DFT results

GGA-PBEsol predicts that rhombohedral NaLiNb₂O₆ in #146 (+2% biaxial strain in the (0001) plane) has a cell parameter a of 5.442 Å, a c of 13.65 Å, a D_calc of 4.435 g/cm3, a ⟨d_NN⟩ of 1.966 Å, a shortest Na nearest-neighbour distance of 2.363 Å and a maximum first-shell bond length around sodium of 2.533 Å.

LDA gives orthorhombic Cd₄Se₃Te in #25 a formation energy from the elements of -0.48 eV per atom.

PET-OMat-S (machine-learned potential) predicts that monoclinic MgHgZn₂Te₄ in #8 has a formation energy from the elements of -0.48 eV per atom.

PET-MAD-S 1.6 (machine-learned potential) predicts that Au2CuSn3 in P63/mmc (-1.5% biaxial strain in the (0001) plane) has a ΔE vs. the undeformed cell of 4.217 meV/atom and a mean biaxial stress (tension positive) of -2.062 GPa.

LDA gives hexagonal FeNbS₄ in #187 a magnetic moment per atom of 0.20 μ_B/atom.

r2SCAN+D3(BJ) gives spinel Y2CdS4 in Fd-3m (+1% biaxial strain in the (001) plane, other dimensions held) a directional harmonic mean hole mass ⟨1/m_h*⟩⁻¹ of 0.681 m_0.

GGA-PBE predicts that tetragonal LuTaO₄ in #115 (at 2.5 GPa) has a calculated energy band gap of 1.99 eV.

GGA-PBE gives cubic Hf₆Fe₁₆Si₇ in #225 a largest local magnetic moment (spin contribution) of 0.770 Bohr magnetons.

PET-OMat-S (machine-learned potential) predicts that orthorhombic HfTiOs₂As₂ in #38 (remark: without LO-TO splitting) has a highest Γ-point phonon frequency of 289 cm⁻¹.

r²SCAN predicts that orthorhombic Ta₂O₅ in #65 (+1.6% biaxial strain in the (001) plane) has a calculated energy band gap of 2.61 eV. When unstrained Ta2O5 (Amm2) is measured, the band gap is 4.0 eV (powder, diffuse reflectance).

LDA predicts that trigonal LaScO₃ in #156 has a directional harmonic mean hole mass ⟨1/m_h*⟩⁻¹ of 1.987 m_0.

GW (G0W0 from PBE) predicts that orthorhombic CsGeI₂Br in #47 has a calculated energy band gap of 2.29 eV.

HSE06@PBE predicts that tetragonal PbAlS₂F in #123 has a calculated lowest direct band-gap energy E_dir of 1.327 eV.

GGA-PBEsol predicts that cubic Mg₃Pt₃As₄ in #215 has a cell volume per atom of 20.8 Å3/atom.

GGA-PBE gives a sheet of WS2 (-0.75% biaxial strain in its plane) (remark: without LO-TO splitting) a highest Γ-point phonon frequency of 431 cm⁻¹.

PBE+D3(BJ)+SOC gives an ultrathin sheet of InS (-2.4% uniaxial strain along a shortest lattice vector) a conduction-band effective mass of 0.26 m_0.